{"compound": "CuO", "space_group": "P63/mmc", "system": "+3% biaxial strain in the (0001) plane", "method": "PBE+D3(BJ)", "remark": "doubtful", "lattice constant c [Å]": 16.17}
{"compound": "TaAlBa2O6", "space_group": "P4/mmm", "system": "(100)-plane biaxial strain: +2%", "method": "GGA-PBEsol", "lattice constant c [Å]": 8.157, "density [g/cm³]": 7.313, "mean distance to the nearest neighbour [Å]": 2.135, "shortest distance from Ta to its first shell of neighbours [Å]": 1.975, "longest distance from Ta to its first shell of neighbours [Å]": 2.039, "strain normal to the (100) plane [%]": -1.177}
{"compound": "Zn3AuMn4", "space_group": "P4/mmm", "system": "uniaxial strain ∥ [100]: -0.5%", "method": "GGA-PBE", "lattice constant c [Å]": 12.19, "density [g/cm³]": 8.762, "mean distance to the nearest neighbour [Å]": 2.645, "shortest distance from Mn to its first shell of neighbours [Å]": 2.617, "longest distance from Mn to its first shell of neighbours [Å]": 3.368, "mean transverse strain [%]": 0.234}
{"compound": "tetragonal InLiO2", "system": "(100)-plane biaxial strain: +1.2%", "lab value": "unstrained InLiO2 (I41/amd): a = 4.312, c = 9.342 Å (single crystal, diffraction)", "method": "GGA-PBEsol", "lattice constant c [Å]": 9.380, "density [g/cm³]": 5.774, "mean distance to the nearest neighbour [Å]": 2.158, "shortest distance from O to its first shell of neighbours [Å]": 2.156, "longest distance from O to its first shell of neighbours [Å]": 2.609, "strain normal to the (100) plane [%]": -1.038}
{"compound": "hexagonal-diamond Ge", "space_group": "P63/mmc", "system": "-0.8% biaxial strain in the (10-10) plane", "lab value": "Ge (P63/mmc): a = 3.986, c = 6.577 Å (nanostructure, synchrotron X-ray diffraction); unstrained Ge (cubic, Fd-3m): density 5.323 g/cm³ (298 K)", "method": "GGA-PBEsol", "lattice constant c [Å]": 6.554, "density [g/cm³]": 5.314, "mean distance to the nearest neighbour [Å]": 2.447, "shortest distance from Ge to its first shell of neighbours [Å]": 2.447, "longest distance from Ge to its first shell of neighbours [Å]": 2.459, "strain normal to the (10-10) plane [%]": 0.378}
{"compound": "HfZrO4", "space_group": "P-4m2", "system": "+1.2% biaxial strain in the (100) plane", "method": "GGA-PBE", "lattice constant c [Å]": 5.326, "density [g/cm³]": 7.987, "mean distance to the nearest neighbour [Å]": 2.063, "shortest distance from Hf to its first shell of neighbours [Å]": 2.053, "longest distance from Hf to its first shell of neighbours [Å]": 2.071, "strain normal to the (100) plane [%]": -0.939}
{"compound": "Ru2CaSrO6", "space_group": "I-42m", "system": "uniaxial strain ∥ [100]: +3%", "method": "GGA-PBE", "lattice constant c [Å]": 7.951, "density [g/cm³]": 5.791, "mean distance to the nearest neighbour [Å]": 2.099, "shortest distance from Sr to its first shell of neighbours [Å]": 2.571, "longest distance from Sr to its first shell of neighbours [Å]": 2.830, "mean transverse strain [%]": -0.931}
{"compound": "Bi2GaScO6", "space_group": "R3", "system": "uniaxial strain ∥ [11-20]: +0.8%", "method": "GGA-PBE", "lattice constant c [Å]": 14.31, "density [g/cm³]": 7.788, "mean distance to the nearest neighbour [Å]": 2.072, "shortest distance from Sc to its first shell of neighbours [Å]": 2.054, "longest distance from Sc to its first shell of neighbours [Å]": 2.233, "mean transverse strain [%]": -0.263}
{"compound": "Nb3Zr2C2N3", "space_group": "I4mm", "system": "(100)-plane biaxial strain: +1.5%", "method": "GGA-PBE", "lattice constant c [Å]": 23.11, "density [g/cm³]": 7.403, "mean distance to the nearest neighbour [Å]": 2.238, "shortest distance from C to its first shell of neighbours [Å]": 2.198, "longest distance from C to its first shell of neighbours [Å]": 2.372, "strain normal to the (100) plane [%]": -1.018}
{"compound": "Hg3Rb5", "space_group": "P3m1", "method": "GGA-PBE", "remark": "doubtful", "lattice constant c [Å]": 22.77}
{"compound": "SnHfSrBaO6", "space_group": "I-4", "method": "GGA-PBE", "remark": "doubtful", "lattice constant c [Å]": 8.347, "mean distance from the Hf site to its 6 nearest neighbours [Å]": 2.083}
{"compound": "MoTaN2", "space_group": "P6_3/mmc", "system": "(10-10)-plane biaxial strain: +0.75%", "method": "r²SCAN", "lattice constant c [Å]": 11.57, "density [g/cm³]": 11.99, "mean distance to the nearest neighbour [Å]": 2.200, "shortest distance from Mo to its first shell of neighbours [Å]": 2.228, "longest distance from Mo to its first shell of neighbours [Å]": 2.233, "strain normal to the (10-10) plane [%]": -0.425}
{"compound": "Sn2Hf4SiGeO16", "space_group": "P-4m2", "system": "uniaxial strain ∥ [100]: -3%", "method": "GGA-PBEsol", "remark": "doubtful: the cells may differ in a second way, such as a distortion that only some of them made, so their differences needn't come from the stated change", "lattice constant c [Å]": 6.538, "density [g/cm³]": 7.571, "mean distance to the nearest neighbour [Å]": 1.855, "shortest distance from Si to its first shell of neighbours [Å]": 1.614, "longest distance from Si to its first shell of neighbours [Å]": 1.671, "mean transverse strain [%]": 0.914}
{"compound": "KLaSn2O6", "space_group": "P4/mmm", "system": "+1.6% biaxial strain in the (100) plane", "method": "GGA-PBEsol", "lattice constant c [Å]": 8.307, "density [g/cm³]": 6.196, "mean distance to the nearest neighbour [Å]": 2.201, "shortest distance from La to its first shell of neighbours [Å]": 2.686, "longest distance from La to its first shell of neighbours [Å]": 2.873, "strain normal to the (100) plane [%]": -0.882}
{"compound": "Ru", "system": "(10-10)-plane biaxial strain: +0.75%", "lab value": "unstrained Ru (P63/mmc): density 12.2 g/cm³ (at STP); unstrained Ru (close-packed hexagonal, P63/mmc): a = 2.706, c = 4.282 Å", "method": "r²SCAN", "lattice constant c [Å]": 4.296, "density [g/cm³]": 12.26, "mean distance to the nearest neighbour [Å]": 2.655, "shortest distance from Ru to its first shell of neighbours [Å]": 2.655, "longest distance from Ru to its first shell of neighbours [Å]": 2.729, "strain normal to the (10-10) plane [%]": -0.455}
{"compound": "chalcopyrite InCuS2", "system": "(100)-plane biaxial strain: -3%", "lab value": "unstrained InCuS2 (I-42d): a = 5.527, c = 11.149 Å (powder X-ray diffraction); unstrained InCuS2 (chalcopyrite, I-42d): density 4.75 g/cm³", "method": "GGA-PBE", "lattice constant c [Å]": 10.90, "density [g/cm³]": 4.714, "mean distance to the nearest neighbour [Å]": 2.359, "shortest distance from In to its first shell of neighbours [Å]": 2.502, "longest distance from In to its first shell of neighbours [Å]": 2.508, "strain normal to the (100) plane [%]": 3.857}